First-principles data

With GGA-PBEsol, we obtain for a boron-for-nitrogen substitution (next to 3 Mo and 3 W) in TaWMo2N4 [P3m1] (with 25% boron) a density of states within about 0.4 eV of the Fermi energy of 0.281 states/eV per atom.
With r²SCAN, we obtain for a neutral titanium interstitial in Pb2TiTaO6 [P4/mmm] (30-atom supercell) a density of states within about 0.4 eV of the Fermi energy of 0.327 states/eV per atom.
With GGA-PBEsol, we obtain for a two-dimensional structure of Nb2SeTe3 a density of states within about 0.4 eV of the Fermi energy of 0.774 states/eV per atom.
With rVV10, we obtain for VNbCN [P3m1] (under -1.5% of biaxial strain in the (0001) plane) a density of states within about 0.4 eV of the Fermi energy of 0.471 states/eV per atom.
Calculations on a selenium-for-carbon substitution in Ti2NbCN2 [P3m1] (1 out of 4) with r²SCAN yield a density of states within about 0.4 eV of the Fermi energy of 0.420 states/eV per atom.
Calculations on L10 NiPt with r²SCAN yield a density of states within about 0.4 eV of the Fermi energy of 1.010 states/eV per atom, a DOS spin polarization near EF of -58.32 % and a max. atomic spin moment ms of 0.915 μ_B. In experiments on Ni0.5Pt0.5 (alloy, Fm-3m), the ordered moment is 0.28 μB (for Ni, magnetic diffuse neutron scattering).
With GGA-PBE, we obtain for a sheet of TaSnTe2Se2 (remark: doubtful) a density of states within about 0.4 eV of the Fermi energy of 0.448 states/eV per atom.
With MS2, we obtain for TiPtSe4 [P-3m1] a density of states within about 0.4 eV of the Fermi energy of 0.255 states/eV per atom.
With rev-vdW-DF2, we obtain for neutral antisite bismuth on the sodium sublattice in NaBi3 [P6_3/mmc] (24-atom supercell) a density of states within about 0.4 eV of the Fermi energy of 0.487 states/eV per atom.
Calculations on ZrBr3 [P63/mcm] with PBE+D3(BJ) (remark: doubtful) yield a density of states within about 0.4 eV of the Fermi energy of 0.294 states/eV per atom.
Calculations on an arsenic-for-sulfur substitution in a sheet of PtSSe (with 8.33% arsenic) with optB88-vdW yield a density of states within about 0.4 eV of the Fermi energy of 0.274 states/eV per atom.
Calculations on CrWN2 [Pmm2] with PW91 (remark: doubtful) yield a density of states within about 0.4 eV of the Fermi energy of 0.669 states/eV per atom.
Calculations on a lutetium-for-barium substitution in BaSrPt2As2 [P-3m1] (1 out of 4) with GGA-PBE yield a density of states within about 0.4 eV of the Fermi energy of 0.446 states/eV per atom.
Calculations on a selenium-for-phosphorus substitution in BaPtP [P2_13] (1 out of 16) with PBE+rVV10L yield a density of states within about 0.4 eV of the Fermi energy of 0.392 states/eV per atom.
With GGA-PBE, we obtain for fcc Co a density of states within about 0.4 eV of the Fermi energy of 1.130 states/eV per atom, a DOS spin polarization near EF of -68.39 %, an arithmetic mean of the Voigt and Reuss shear moduli of 105.1 GPa, a VRH-averaged elastic modulus E of 272.1 GPa, a c11 of 302.1 GPa and a c12 of 178.8 GPa. In the lab, Co (Fm-3m) shows a Young's modulus of 199.7 GPa (β (fcc), 298 K), a C11 of 225 GPa (298 K) and a C12 of 160 GPa (298 K). In the lab, Co (P63/mmc) shows a shear modulus of 76.532 GPa.
With r2SCAN+D3(BJ)-ATM, we obtain for a scandium-for-hafnium substitution (site 1 of 2) in Hf3Nb2C5 [R-3m] (with 11.1% scandium) a density of states within about 0.4 eV of the Fermi energy of 0.262 states/eV per atom.
Calculations on a neutral Al vacancy in NiAl [R-3m] (32-atom cell) with GGA-PBE yield a density of states within about 0.4 eV of the Fermi energy of 0.564 states/eV per atom.
Calculations on Ti4GeSi7 [C2] with GGA-PBE yield a density of states within about 0.4 eV of the Fermi energy of 0.369 states/eV per atom.
With LDA, we obtain for TaSiC2 [P6_3mc] a density of states within about 0.4 eV of the Fermi energy of 0.334 states/eV per atom.
Calculations on neutral antisite zirconium on the hafnium sublattice in HfZr2AlC4 [Pmmm] (32-atom supercell) with LDA yield a density of states within about 0.4 eV of the Fermi energy of 0.374 states/eV per atom.
With GGA-PBEsol, we obtain for Nb3MoCN2 [I4mm] a density of states within about 0.4 eV of the Fermi energy of 0.516 states/eV per atom.
With GGA-PBEsol, we obtain for CoPdNi [P-3m1] a density of states within about 0.4 eV of the Fermi energy of 1.293 states/eV per atom, a DOS spin polarization near EF of -64.48 % and a max. atomic spin moment ms of 1.784 μ_B.
Calculations on neutral oxygen at an interstitial site in YbSi [Cmcm] (32-atom supercell) with r²SCAN yield a density of states within about 0.4 eV of the Fermi energy of 0.255 states/eV per atom.
Calculations on Mn4CoNi3Al4Si4 [P-43m] with GGA-PBEsol yield a density of states within about 0.4 eV of the Fermi energy of 0.475 states/eV per atom.